compound  symmetry  system  expt.  method  mean atomic volume [Å³/atom]
Cs2RbRhF6  R-3, rhombohedral  -  -  LDA  18.1
Ba3Lu2Se6  I4/mmm  -  -  LDA  30.9
NiAs-type AlP  P6_3/mmc, hexagonal  P = 2 GPa  -  PET-OMat-S (machine-learned potential)  15.9
Sr2PtPd3  R-3m, rhombohedral  (10-10)-plane biaxial strain: +1.6%  -  r2SCAN  20.5
Hf6NiGe2  P-62m  -0.5% uniaxial strain along [0001]  -  r²SCAN+SOC  18.9
L12 Fe3Ga  -  (001)-plane biaxial strain: -1%  unstrained Fe3Ga (Pm-3m): volume 12.45 Å³/atom (diffraction)  LAK  13.1
LiNa2BiBr6  R3  -  -  PBEsol  31.0
CsCl-type CoAl  -  -  -  MS2  11.3
AuGaSSe  I2_12_12_1, orthorhombic  -  -  OFR2  22.3
Mg3BN3  P4/mmm, tetragonal  -1% [001] uniaxial strain  unstrained Mg3BN3 (P63/mmc): volume 12.46 Å³/atom (diffraction)  PET-OMAD-S (machine-learned potential)  10.6
Mo3Al5  Cmmm, orthorhombic  -  -  MS2  15.0
ordered In0.5Al0.5GaSe3  Cm, monoclinic  -  -  MACE-MPA-0+D3(BJ) (machine-learned potential)  23.5
ordered Mg0.5Zn0.5O  Cmmm, orthorhombic  (001)-plane biaxial strain: +0.75%  -  rigid-ion Morse (force field)  12.5
TiNbMoGa  P4mm  -  -  MS0  16.1
CsBeAs  C2/m, monoclinic  -  -  WC  28.1
CsYSe2  P-3m1, trigonal  -  -  PET-OMat-S (machine-learned potential)  33.4